PBEsol gives the (010) surface of Ti2CN [Pmmn] (4.2 Å film) a γ_surf of 1.8 J/m^2.
PBE gives the point defect N_{O} in rutile RhO₂ (substitution level 1/16) an energy of substitution of 2.3 eV.
PBE gives the point defect As_{Se} (site 4 of 8) in a sheet of SnGeSb₄Se₈ (with 6.25% arsenic) (remark: doubtful) a WF of 5.1 eV.
PBE predicts that a thin (001)-oriented layer of AlAs (roughly 8 angstroms thick) has a lattice constant a of 3.750 Å, a mean distance to the closest neighbouring atom of 2.597 Å and an out-of-plane distance between the outermost atoms of 5.505 Å.
In the lab, bulk WMoSe4 (alloy, P63/mmc) shows a smallest direct gap of 1.6 eV (80 K, reflectance). HSE06 gives a sheet of WMoSe4 [Pmmn] (2 layers) a calculated lowest direct bandgap of 1.838 eV.
PET-MAD-S 1.6 (machine-learned potential) gives Hf2TiNb3N6 [P3m1] a C44 of 165.6 GPa and a ν_H of 0.201.
HSEsol gives CuPt-ordered In₂PAs a calculated energy band gap of 0.5 eV.
r²SCAN gives the (11-20) surface of ScTlS2 [P63/mmc] (3.7 Å film) a mean distance to the closest neighbouring atom of 2.617 Å, a film thickness t from the outermost nuclear positions of 2.272 Å and a min. internuclear distance of 2.449 Å.
PBEsol predicts that the (010) facet of Mo₂WTa₂ [Fmmm, no. 69] (d_slab = 9.1 Å) has a mean distance to the closest neighbouring atom of 2.702 Å, a film thickness t from the outermost nuclear positions of 6.909 Å and a min. internuclear distance of 2.674 Å.
LDA predicts that the (100) facet of Fe₂SeTe [Pmmn, no. 59] (d_slab = 7.8 Å) has a WF of 4.7 eV.
PBE gives a neutral P interstitial in In4PAs2Sb [Cmmm] (32-atom cell, from the pure elements) (remark: doubtful: it includes the strain energy of another functional's geometry) an E_form of 1.5 eV.
PBE predicts that the (010) surface of PtNiGeSi [P21/m] (3.6 Å film) has a density of states within about 0.2 eV of the Fermi energy of 0.482 states/eV per atom.
As measured, bulk SnO2 (rutile, P42/mnm) has a band gap of 3.5 eV. HSE06@PBE predicts that the (0001) facet of SnO₂ [P3₁21, no. 152] (d_slab = 12.5 Å) has a calculated lowest direct bandgap of 3.144 eV.
optB88-vdW gives a thin (0001)-oriented layer of Ni₂Co (~12 Å thick ({111} of the parent cubic lattice), outermost Ni replaced by Ru) a density of states within about 0.2 eV of the Fermi energy of 1.376 states/eV per atom, a spin polarization around the Fermi energy of -27.62 % and a largest local spin magnetic moment μ_spin of 1.232 μB.
MACE-MPA-0 (machine-learned potential) predicts that CoFe₃B₂ [Fmm2, no. 42] has a lowest zone-center optical phonon frequency (negative if imaginary) of 116.5 1/cm.
PBE gives Ni substituting for Si (next to 1 Mo, 5 Si and 4 W) in W3MoSi8 [Pmmm] (1 in 16) a lattice constant a of 3.208 Å, a b lattice parameter of 6.423 Å, a unit-cell edge length c of 7.959 Å, an average nearest-neighbor distance at the 10-coordinate dopant site of 2.602 Å and a relative change in volume per atom of -0.160 %.